DFT results

Tl4InNbS6 [Cm, monoclinic], P_S center (site 1 of 6), 16.7% P-doped / MS2 / calculated widest gap in the density of states around E_F 0.349 eV / calculated electronic gap between occupied and empty levels 0.000 eV
CuGaSTe [R3m, rhombohedral] / PET-OMAD-S+D3(BJ) (machine-learned potential) / formation enthalpy -0.3 eV per atom
chalcopyrite CuGaS2 [I-42d, tetragonal], (110) face, 5.7 Å thin film / LDA (remark: doubtful: it includes the strain energy of another functional's geometry) / surface energy 0.7 J m-2
Ag2Bi2TeSCl4 [Amm2, orthorhombic] / SevenNet-l3i5+D3(BJ) (machine-learned potential) (remark: doubtful: the cell and its end members may not have kept one structure) / ΔE_mix vs. Cmcm AgBiSCl2 and Cmcm AgBiTeCl2 -7.629 meV/atom
LuZrAu4 [C2/m, monoclinic] / PET-MAD-S 1.6 (machine-learned potential) / wavenumber of the lowest-lying optical phonon at the Brillouin zone centre (negative if imaginary) 68.39 cm^-1
W2MoS5Se [Cm, monoclinic], 2D sheet, number of layers: 2 / PBE+D3(BJ) / calculated lowest direct band-gap energy E_dir 1.569 eV
ZrGa2-type TiAl2, (010) face, 12.1 Å thin film / GGA-PBEsol / WF 4.3 eV
Li2AgAl [F-43m] / MACE-MPA-0 (machine-learned potential) / V/N 16 Å³ per atom [observed: volume 16.00 Å³/atom (diffraction)]
NbWMo2S8 [P3m1], neutral W-on-Mo antisite (site 2 of 2), 36-atom cell, from the pure elements / rev-vdW-DF2 (remark: doubtful: it includes the strain energy of another functional's geometry) / E_form 0.0 eV
Mn3ZnN [Pm-3m] / LDA / total magnetic moment per atom 0.7 Bohr magnetons per atom
YScAlN3 [C2/m] / LDA (remark: doubtful: the gap is so narrow that the bands may be inverted) / directional harmonic mean hole mass ⟨1/m_h*⟩⁻¹ 0.419 m0
Cu, (001) film, about 7 Å thick, with Sn for the outermost Cu / r²SCAN+D3(BJ) / average DOS within approximately ±0.2 eV of the Fermi level 0.276 states/eV per atom
Ta2NbSi6 [C222], (001) surface, 6.6 Å film / r²SCAN+rVV10 (remark: doubtful: it includes the strain energy of another functional's geometry) / surface energy 2.8 J m-2
ZrSiO4 [F-43m], (110) surface, 8.8 Å film / GGA-PBE / EA 4.8 eV
ε-GaTe, P_Te center (site 1 of 2), sublattice concentration 1/16 / LDA (remark: doubtful: it includes the strain energy of another functional's geometry) / substitutional energy 0.6 eV
FePt2Ni [Pmm2] / GGA-PBEsol / total magnetic moment per atom 1.1 Bohr magnetons per atom
Hf2ZrSe6 [P-31m], sheet, 1 layer / LDA / EA 5.3 eV
MgZnSiO4 [I212121, orthorhombic], neutral V_Zn center, 28-atom supercell, referenced to the pure elements / GGA-PBEsol / E_form 6.6 eV
V4Zn5 [I4/mmm, tetragonal], In_Zn center (8-fold site), 20% In-doped / GGA-PBEsol (remark: doubtful: the average over energy may be far from the value at the Fermi level itself, and can even change the other way) / average DOS within approximately ±0.4 eV of the Fermi level 0.605 states/eV per atom
IrPtGeSi [P21/m], (010) surface, 3.6 Å film / revPBE (remark: doubtful: it includes the strain energy of another functional's geometry) / surface energy 1.2 J m-2
SnSi7 [R3], Sb substituting for Sn, 1 in 4 / LDA (remark: doubtful: it includes the strain energy of another functional's geometry) / substitutional energy 0.3 eV
Ag4In7Bi [Amm2] / MACE-MPA-0 (machine-learned potential) / bulk modulus K 45 GPa
ScAlBr2Cl4 [P-1, triclinic] / GGA-PBE / volumetric mass density 3.099 g/cc / mean nearest-neighbour distance 2.419 Å / unit cell dimension a 6.242 Å / b lattice parameter 6.452 Å / c lattice constant 6.712 Å / mean Cl–neighbor distance (2 nearest neighbors) 2.445 Å
CdGeN2 [R3m, rhombohedral] / GGA-PBE / unit cell dimension a 3.349 Å / c lattice constant 17.41 Å
TiNiGa [P-62m, hexagonal], (10-10) face, 17.4 Å thin film / r²SCAN / WF 4.3 eV
Sc4SeS5, neutral V_S center (site 1 of 5) in a sheet, 30-atom host supercell / GGA-PBE (remark: doubtful) / VBM depth below vacuum 5.2 eV
Cu2S [P43212, tetragonal], (001) face, 5.2 Å thin film / PBEsol+D3(BJ) (remark: doubtful: it includes the strain energy of another functional's geometry) / surface energy 1.1 J m-2
Ta2NbC3 [Immm, orthorhombic], (010) face, 6.7 Å thin film / GGA-PBEsol / surface energy 1.8 J m-2
SiP, neutral Si_P center (site 3 of 3) in a sheet, 36-atom host supercell / r²SCAN (remark: doubtful) / EA 4.9 eV
SrZrTe6 [Amm2, orthorhombic] / PBE+D3(BJ) / V/N 29 Å³ per atom
cubic ZnS / HSE06@PBE / calculated widest gap in the density of states around E_F 3.321 eV / calculated electronic gap between occupied and empty levels 3.321 eV [observed: band gap 3.7 eV (sphalerite, 0 K)]
Al3NPAs [P3m1], (11-20) surface, 3.7 Å film / r²SCAN / EA 3.7 eV